formula & space group & case & functional & remark & result & experiment \\
\hline
L12 VIr$_3$ & - & under 2 GPa & SCAN & - & volume per atom 13.2 Å³ per atom & VIr3 (Pm-3m) at ambient pressure: volume = 13.85 Å³/atom (diffraction) \\
orthorhombic Mn$_3$PtPdNi$_7$ & Pmmm, no. 47 & under 6 GPa & PBEsol & - & maximum distance from Pd to its first-shell neighbors 2.626 angstrom; dilatation ΔV/V -2.687 % & - \\
orthorhombic AgC$_6$F$_5$ & Cmcm, no. 63 & - & G0W0+BSE & - & exciton binding energy (lowest direct state) 1.333 eV; optical gap (lowest bright exciton) 4.098 eV; RI at 589 nm (incl. excitons) 1.832 & - \\
ScHfCu4Ga2 & P4/mmm & - & PBEsol & - & theoretical density 8.560 g/cm³; mean nearest-neighbour distance 2.668 angstrom; unit cell dimension a 4.486 angstrom; lattice constant c 5.948 angstrom; avg. NN distance at the Hf site (14 neighbors) 2.898 angstrom & - \\
cubic Cs$_2$SbF$_6$ & Fm$\bar{3}$m, no. 225 & - & AM05 & doubtful: it includes the strain energy of another functional's geometry & formation energy per atom -2.51 eV per atom & - \\
Fe4PtNi & P6/mmm & +2% biaxial strain in the (0001) plane & PBEsol & - & electronic DOS in a window of about ±0.2 eV centered on the Fermi energy 1.373 states/eV per atom; DOS spin polarization near E$_F$ 20.92 %; maximum spin magnetic moment on a single atom 2.025 Bohr magnetons; orbital moment of the most magnetic element 0.061 Bohr magnetons; E$_{strained}$ − E$_{unstrained}$ 12.62 meV atom⁻¹; average of the two in-plane principal stresses (tension taken as positive) 8.448 GPa & - \\
hexagonal LaPt & P6$_3$/mmc, no. 194 & - & r²SCAN+rVV10 & - & electronic DOS in a window of about ±0.2 eV centered on the Fermi energy 0.537 states/eV per atom; ⟨v$_F$⟩ 5.664 10⁵ m/s & - \\
monoclinic HgAsP & C2, no. 5 & ε_[010] = -2.4%, uniaxial & HSE06 & - & calculated electronic band gap 0.00 eV & - \\
orthorhombic ordered Ta$_{0.5}$Nb$_{0.5}$NiSi & Pmn2$_1$, no. 31 & under 8 GPa & PBEsol & - & electronic DOS in a window of about ±0.4 eV centered on the Fermi energy 0.567 states/eV per atom & - \\
tetragonal Y$_2$S$_2$Te & I4/mmm, no. 139 & - & AM05 & - & calculated electronic band gap 0.65 eV & - \\
orthorhombic CS$_2$ & Cmce, no. 64 & - & r²SCAN+D3(BJ) & - & calculated minimum direct energy gap 3.244 eV & - \\
tetragonal YHfGe & P4/nmm, no. 129 & same cell size and shape as YTiGe & GAM & - & electronic DOS in a window of about ±0.2 eV centered on the Fermi energy 0.879 states/eV per atom & - \\
orthorhombic Ag$_3$NbSeTe$_3$ & Ima2, no. 46 & ordered Cm structure with 42% unlike-atom pairs & MACE-MPA-0 (machine-learned potential) & - & volume per atom 33.1 Å³ per atom & - \\
monoclinic Nb$_2$MoAl$_{12}$ & Cm, no. 8 & - & r2SCAN & - & electronic DOS in a window of about ±0.4 eV centered on the Fermi energy 0.419 states/eV per atom & - \\
tetragonal Ru$_2$Al$_3$ & I4/mmm, no. 139 & - & HSE06 & - & formation energy per atom -0.90 eV per atom & - \\
cubic MgSn$_3$C & Pm$\bar{3}$m, no. 221 & - & r2SCAN & - & theoretical density 5.944 g/cm³; mean nearest-neighbour distance 2.591 angstrom; unit cell dimension a 4.786 angstrom; avg. NN distance at the Sn site (2 neighbors) 2.393 angstrom & - \\